Calculations on monoclinic MgS2O7 (P21, #4) with r²SCAN yield a cell volume per atom of 13.4 A^3/atom.
With r2SCAN+rVV10, we obtain for monoclinic Lu2SnTe4 (lutetium tin telluride) (P2/c, #13) a cell volume per atom of 32.4 A^3/atom.
With r²SCAN, we obtain for tetragonal LiMgRu4Si2 (lithium magnesium ruthenium silicide) (P4/mmm, #123) a cell volume per atom of 12.6 A^3/atom.
With r²SCAN, we obtain for Fe2S3 (R-3c) a cell volume per atom of 17.0 A^3/atom.
With r2SCAN+rVV10, we obtain for tetragonal LiHgVO4 (lithium mercury vanadium oxide) (P-421m, #113) a cell volume per atom of 13.5 A^3/atom.
Calculations on rhombohedral KRhO2 (potassium rhodium oxide) (R-3m, #166) with r2SCAN+rVV10 yield a cell volume per atom of 12.4 A^3/atom.
With r²SCAN, we obtain for Re3N3F14 (P1) a cell volume per atom of 14.4 A^3/atom.
With r²SCAN, we obtain for orthorhombic LuAgAl intermetallic (Pnma, #62) a cell volume per atom of 20.3 A^3/atom.
Calculations on rhombohedral ScTaC2 (scandium tantalum carbide) (R-3m, #166) with GGA-PBE yield a cell volume per atom of 11.7 A^3/atom.
With r2SCAN+rVV10, we obtain for orthorhombic HgTe (mercury telluride) (Cmce, #64) a cell volume per atom of 32.1 A^3/atom. When HgTe (F-43m) is measured, the volume is 33.70 Å³/atom (diffraction).
Calculations on hexagonal CoPO3F (P63mc, #186) with r2SCAN+rVV10 yield a cell volume per atom of 11.1 A^3/atom.
Calculations on monoclinic NaLaNiWO6 (P21/m, #11) with r2SCAN+U yield a cell volume per atom of 11.9 A^3/atom.